Simulation summary

optPBE-vdW predicts that Mo2Ru3Ni in P-6m2 has a density of states within about 0.2 eV of the Fermi energy of 1.152 states/eV per atom and a maximum local spin moment of 0.002 Bohr magnetons.
DFT (PBEsol) gives Ba<sub>2</sub>CaF<sub>6</sub> in Immm an electron effective mass m* of 0.51 m₀.
HSE06 hybrid DFT predicts that a neutral aluminum vacancy (V<sub>Al</sub>) (site 1 of 3) in InGa<sub>3</sub>Al<sub>4</sub>As<sub>8</sub> in C2 (calculated in a cell of 32 atoms) has a calculated widest band gap in the vicinity of the Fermi level of 0.964 eV and a calculated energy gap between occupied and unoccupied states of 0.000 eV.
r2SCAN meta-GGA predicts that ordered InTe<sub>0.75</sub>S<sub>0.25</sub> in Pm (remark: doubtful: it relaxed to a cell whose proportions differ from the given one's by over 8%) has a hole effective mass m<sub>h</sub>* harmonically averaged over directions of 0.762 m₀, a G<sub>Hill</sub> of 15.09 GPa, a Hill Young's modulus E<sub>H</sub> of 36.46 GPa, a highest zone-center phonon frequency of the computed cell of 283.3 cm⁻¹, a mixing energy relative to InS and InTe in the Pnnm structure of 5.987 meV atom⁻¹ and a polycrystalline Poisson's ratio ν (Hill average) of 0.208.
DFT (PBEsol) gives a neutral Zn vacancy in NiAu2Zn in P4/mmm (32-atom cell) (remark: doubtful) a density of states within about 0.4 eV of the Fermi energy of 0.507 states/eV per atom.
As measured, U2PN2 (P-3m1) has an ordered moment of 1.7 μB (for U, 4 K, neutron diffraction). optPBE-vdW predicts that U<sub>2</sub>PN<sub>2</sub> in P-3m1 has a density of states within about 0.2 eV of the Fermi energy of 1.764 states/eV per atom, a spin polarization near the Fermi level of 38.93 % and a maximum local spin moment of 0.681 Bohr magnetons.
DFT (PBEsol) gives silver-site lead (Pb<sub>Ag</sub>) in Ag<sub>2</sub>IrF<sub>6</sub> in P-31m (8.33% Pb doping) a density of states within about 0.4 eV of the Fermi energy of 0.628 states/eV per atom, a spin polarization near the Fermi level of -40.19 %, a total magnetic moment per cell of 4.998 Bohr magnetons and a maximum local spin moment of 0.441 Bohr magnetons.
r2SCAN meta-GGA gives MgScCu<sub>2</sub>Ga<sub>2</sub> in P-3m1 a density of states within about 0.4 eV of the Fermi energy of 0.400 states/eV per atom.
DFT (PBEsol) predicts that a (11-20) slab of Nb<sub>4</sub>B<sub>2</sub>SnS in P-6m2 (thickness t = 8.2 Å) has an electron work function of 4.04 eV.
r2SCAN meta-GGA gives LaMnAl3 in Pm-3m a cell volume per atom of 19.5 A^3/atom.
r2SCAN meta-GGA gives manganese-site sodium (Na<sub>Mn</sub>) (next to 4 Co and 4 Mn) in Mn<sub>2</sub>CoAl in F-43m (substituted fraction x = 1/16) (remark: doubtful: the moment doesn't fit the electron count, so bands are partly filled on this k-mesh) a total magnetic moment per cell of 59.49 Bohr magnetons and a maximum local spin moment of 3.666 Bohr magnetons.
BEEF-vdW predicts that a (100) slab of Y<sub>2</sub>ScIn<sub>2</sub> in P4/mbm (thickness t = 11.7 Å) has a density of states within about 0.2 eV of the Fermi energy of 1.198 states/eV per atom.